Computed values

| compound | symmetry | case | observed | method | remark | result |
|---|---|---|---|---|---|---|
| zinc blende Si₀.₅Ge₀.₅ | F4̄3m, no. 216 | biaxially strained by +3.6% in the (111) plane | - | HSE06 | - | computed smallest valence-to-conduction band gap at the same k-point 1.583 eV; elastic strain energy 33.92 meV per atom; average of the two in-plane principal stresses (tension taken as positive) 6.641 GPa |
| Ca₂HfOS₃ | Immm, no. 71 | - | - | HSE06 | without LO-TO splitting | maximum zone-center phonon frequency (no LO-TO splitting) 524 cm⁻¹ |
| CsLiZnS₂ | I4̄m2, no. 119 | - | - | HSE06 | - | computed smallest valence-to-conduction band gap at the same k-point 3.774 eV |
| molybdenum diarsenide | C2/m, no. 12 | - | MoAs2 (C2): volume = 16.77 Å³/atom (diffraction) | PET-OMAD-S (machine-learned potential) | - | volume per atom 16.5 A^3/atom |
| CSi₇ | Pmm2, no. 25 | - | - | r2SCAN | without LO-TO splitting | maximum zone-center phonon frequency (no LO-TO splitting) 700 cm⁻¹ |
| RbMgTlF₄ | I4mm, no. 107 | - | - | r2SCAN | without LO-TO splitting | maximum zone-center phonon frequency (no LO-TO splitting) 444 cm⁻¹ |
| 1T-vanadium ditelluride | P3̄m1, no. 164 | under +4.5% shear between [11̄00] and [112̄0] | - | r2SCAN+D3(BJ) | - | DOS near EF (about ±0.2 eV) 0.484 states/eV per atom; mean Fermi velocity ⟨vF⟩ 3.290 10⁵ m/s; degree of spin polarisation around EF 57.67 %; largest atomic spin magnetic moment 1.631 Bohr magnetons; elastic strain energy -8.234 meV per atom; σ_shear -0.135 GPa |
| AuInAt₄ | I4̄, no. 82 | - | - | HSE06 | - | computed smallest valence-to-conduction band gap at the same k-point 1.675 eV |
| GeSi₃C₃Sn | Cm, no. 8 | biaxially strained by +1% in the (010) plane | - | HSE06 | - | computed bandgap 0.67 eV |
| ordered CdS₀.₅Se₀.₅ | Pmn2₁, no. 31 | - | - | PBEsol | - | lowest ω_opt(Γ) (< 0 if imaginary) 38.17 cm⁻¹; orientation-averaged phonon thermal conductivity at 300 K 8.226 W m-1 K-1; average κL at 300 K (isotopically pure) 8.447 W m-1 K-1 |
| Pd₂AgCu₃ | P4/mmm, no. 123 | - | - | PBEsol | - | electrical resistivity at 300 K 2.8 micro-ohm cm |
| iron monoaluminide | Imma, no. 74 | 4 GPa | FeAl (Pm-3m) at ambient pressure: band gap = 0 eV (metallic, no gap) | PBEsol | - | computed bandgap 0.00 eV |